Computed values

## ZrSnSi₂O₈ (Cm)
SevenNet-l3i5 (machine-learned potential) results
energy of formation: -2.49 eV per atom

## TiO2(B) (C2/m)
LDA results
volume: 11.5 Å³ per atom
measured: TiO2 (P42/mnm): volume 10.39 Å³/atom (300 K, diffraction)

## YGa₂ (P6/mmm), neutral Ga vacancy, 24-atom cell, Ga-rich
PET-MAD-S 1.6 (machine-learned potential) results
defect formation energy: 1.52 eV

## 1T-CrTe₂, sheet, 1 layer
PBE results
density of states within about 0.2 eV of the Fermi level: 0.607 states/eV per atom
spin polarisation near the Fermi level: 65.47 %
largest spin moment on one atom: 2.756 μB